{"formula": "monoclinic TaNb₅N₆", "sg": "#8", "case": "-1.5% biaxial strain parallel to (001)", "xc": "DFT (PBE)", "lattice parameter a [Å]": 12.10, "unit cell dimension b [Å]": 2.936, "unit-cell edge length c [Å]": 7.646, "crystallographic density Dx [g/cm^3]": 9.609, "average distance from each atom to its closest neighbor [Å]": 2.182, "shortest Ta–X distance (X in the first shell) [Å]": 2.170}
{"formula": "ZrS2", "sg": "P-3m1", "experiment": "bulk modulus = 32.7 GPa (powder, synchrotron XRD without pressure medium)", "xc": "DFT-LDA", "bulk modulus [GPa]": 45}
{"formula": "trigonal GePtS₂Se₂", "sg": "#156", "case": "+3% biaxial strain parallel to (0001)", "xc": "PBE+D3(BJ)", "(0001) out-of-plane strain [%]": -3.842}
{"formula": "monoclinic ordered AuGaS₁.₅Se₀.₅", "sg": "#6", "xc": "DFT (PBEsol)", "remark": "doubtful: it includes the strain energy of another functional's geometry", "formation energy from the elements [eV per atom]": -0.2}
{"formula": "rock salt gallium arsenide", "sg": "#225", "experiment": "GaAs (F-43m): volume = 22.59 Å³/atom (diffraction)", "xc": "PET-MAD-S 1.6 (machine-learned potential)", "volume [Å3/atom]": 19}
{"formula": "tetragonal tin dioxide", "sg": "#137", "experiment": "SnO2 (tetragonal): band gap = 3.6 eV (bulk value)", "xc": "HSE06 hybrid DFT", "computed energy band gap [eV]": 2.7}
{"formula": "cubic MoFe₂Al", "sg": "#225", "xc": "HSE06 hybrid DFT", "remark": "not the ground state; doubtful", "net magnetic moment μ [μB per atom]": 0.2}
{"formula": "TiSn2SSe5", "sg": "P3m1", "case": "+3% uniaxial strain along [11-20]", "xc": "r2SCAN+D3(BJ)", "energy relative to the unstrained structure [meV/atom]": 6.831, "uniaxial stress σ (positive in tension) [GPa]": 2.983}
{"formula": "cubic Ag₂CoSn", "sg": "#225", "xc": "DFT (PBE)", "net magnetic moment μ [μB per atom]": 0.4}
{"formula": "orthorhombic ordered Si₀.₅Ge₀.₅", "sg": "#40", "xc": "PBE0", "computed lowest direct bandgap [eV]": 1.738}
{"formula": "hexagonal ScAgO₃", "sg": "#185", "case": "under 4 GPa", "xc": "PET-OMAD-S (machine-learned potential)", "volume [Å3/atom]": 12}
{"formula": "NbW₃Se₈", "case": "sheet", "xc": "RPBE", "work function φ [eV]": 5.2}